Simulation summary

DFT (LDA) predicts that InAl2GaO6 [R3] (remark: doubtful: it includes the strain energy of another functional's geometry) has a formation energy per atom of -2.67 eV per atom.
HSEsol predicts that an atomically thin sheet of BiSb3Te4Se2 (remark: doubtful) has a CBM depth below vacuum of 4.38 eV.
hybrid DFT (HSE06) gives the (100) tetragonal MgH2 surface (20.1 Å thin film) a CBM depth below vacuum of 2.47 eV.
DFT (r2SCAN) predicts that a (11-20)-oriented film of MnSb (thickness ~8 Å, Pt replacing the outermost Mn atoms) has an electronic density of states near the Fermi level (within about 0.2 eV) of 0.483 states/eV per atom, a spin polarization near E_F of -7.59 % and a largest atomic spin magnetic moment of 3.340 Bohr magnetons.
HSE06@PBE gives a neutral Ga vacancy in zinc blende GaN (supercell of 32 atoms) a theoretical largest gap near E_F of 1.383 eV, a theoretical ε(lowest unoccupied) − ε(highest occupied) of 0.942 eV, a cell spin magnetic moment of 3 Bohr magnetons and a largest atomic spin magnetic moment of 0.226 Bohr magnetons. In the lab, undoped GaN (zincblende, F-43m) shows a band gap of 3.3 eV (0 K).
MACE-MPA-0 (machine-learned potential) gives C on the N site (next to 1 Ge and 3 Si) in GeSi2N4 [Imma] (1/16 substitution) a substitutional energy of 2.62 eV.
DFT (r2SCAN) gives Mn2CoNiP2 [P21/m] an electronic density of states near the Fermi level (within about 0.4 eV) of 0.459 states/eV per atom, a spin polarization near E_F of -25.71 % and a largest atomic spin magnetic moment of 2.908 Bohr magnetons.
DFT-PBEsol predicts that K2NiAs2 [Cmcm] has a bulk modulus of 24 GPa.
PBEsol+D3(BJ) predicts that an atomically thin sheet of ordered In0.5Ga0.5Se [P3m1] (1 monolayer) (remark: doubtful) has an E_vac − E_VBM of 5.67 eV.
vdW-DF2 predicts that Al on the Ge site (site 2 of 2) in Zr3Ge3N8 [C2] (1/6 substitution) has a cell spin magnetic moment of 1 Bohr magnetons and a largest atomic spin magnetic moment of 0.165 Bohr magnetons.
PET-OMat-S (machine-learned potential) gives a neutral Sc vacancy (site 3 of 3) in Sc5InN6 [Cmmm] (24-atom host supercell, chemical potentials taken from the elemental phases) an energy of formation of 8.88 eV.
PBE+D4 gives the (100) LiAg3 surface [I4/mmm] (3.9 Å thin film) (remark: doubtful: it includes the strain energy of another functional's geometry) a surface energy per unit area of 1.22 J/m^2.
PBE+D3(BJ) predicts that AlB3N4 [P-43m] has a mean atomic volume of 7.0 Å³ per atom.
DFT (r2SCAN) gives a neutral As vacancy (site 2 of 5) in In6PAs5 [P3m1] (36-atom host supercell, chemical potentials taken from the elemental phases) an energy of formation of 2.95 eV.
rev-vdW-DF2 gives CuAl5 [Cmmm] an electronic density of states near the Fermi level (within about 0.4 eV) of 0.366 states/eV per atom.
DFT (LDA) gives Ga substituting for Si in Li4Rh2HgSi [R3m] (1 in 4) a substitutional energy of 0.43 eV.
HSEsol predicts that the (110) surface plane of coloradoite (HgTe) (14.0 Å thin film) has a theoretical smallest direct gap of 0.824 eV. As measured, bulk HgTe (F-43m) has a band gap of 0 eV (a semimetal, at an unstated temperature).
PBE+D2 gives InTe [P63/mmc] (remark: doubtful: it includes the strain energy of another functional's geometry) a formation energy per atom of -0.07 eV per atom. In the lab, InTe (I4/mcm) shows a formation enthalpy of -17.2 kcal/mol (298 K).
TPSS predicts that Mg on the In site in CaIn2Si2 [P4mm] (doped with 25% magnesium) (remark: doubtful) has an electronic density of states near the Fermi level (within about 0.4 eV) of 0.290 states/eV per atom.
DFT-PBE gives diamond cubic Si [Fd-3m] a G_H of 61.29 GPa, a VRH Young's modulus of 148.7 GPa, a C11 of 149.0 GPa, a C12 of 54.96 GPa, a C44 of 73.19 GPa and a Poisson's ratio (Hill) of 0.213. When it is measured, the shear modulus is 64.1 GPa, the Young's modulus is 160 GPa (roughly), the C11 is 165.6 GPa (298 K), the C12 is 63.9 GPa (diamond cubic, single crystal, 300 K, picosecond acoustics phonon imaging), the C44 is 79.6 GPa (diamond, single crystal, pure) and the Poisson's ratio is 0.28 (298 K).
DFT-PBEsol predicts that BaPCl [Cc] has a shear sound speed (polycrystalline) of 1.756 km s⁻¹ and a Debye temperature derived from elastic moduli of 190.2 K.
HSE06@PBE predicts that MgZn2O3 [P1] has a theoretical largest gap near E_F of 3.167 eV and a theoretical ε(lowest unoccupied) − ε(highest occupied) of 3.167 eV. Experimentally, MgZn2O3 (alloy, P63mc) has a band gap of 3.99 eV (film, optical transmission).
PET-MAD-S 1.6 (machine-learned potential) gives MgZrSb2 [R-3m] a formation energy per atom of -0.54 eV per atom.
DFT-PBE predicts that the (110) half-Heusler NbFeSb surface (4.2 Å thin film) (remark: doubtful) has a vacuum work function of 4.12 eV.
DFT-PBEsol predicts that Li3Mg [Fm-3m] has a bulk modulus of 19 GPa.
DFT (LDA) gives O substituting for N in Ga2NP [R3m] (1 in 7) (remark: doubtful: it includes the strain energy of another functional's geometry) a substitutional energy of -1.65 eV.
DFT-PBEsol predicts that an atomically thin sheet of ordered InSe0.5S0.5 (remark: doubtful) has an E_vac − E_VBM of 6.28 eV.
DFT (LDA) predicts that the (100) BaMnGe surface [P4/nmm] (7.9 Å thin film) (remark: doubtful: this method may have relaxed the cell to another structure than the given one) has a mean nearest-neighbour (NN) spacing of 2.629 Å, a film thickness (nucleus to nucleus) of 6.277 Å and a shortest interatomic distance of 2.317 Å.
PBE+D3(BJ) predicts that an atomically thin sheet of Pt4S3Se4Te [Pm] (2 layers thick) has a cleaving energy of 0.72 J/m^2.
DFT-PBE gives TaIn3 [Fm-3m] a mean atomic volume of 23.0 Å³ per atom.
DFT-PBE predicts that a neutral native Al interstitial in AlSb [Cmc21] (Sb-rich chemical potentials, 32 atoms per supercell, biaxial ε_∥ = -1% in (10-10)) has an energy of formation of 2.42 eV.
DFT-PBEsol gives the (11-20) InGaAlP3 surface [P3m1] (4.0 Å thin film) an E_vac − E_VBM of 5.70 eV.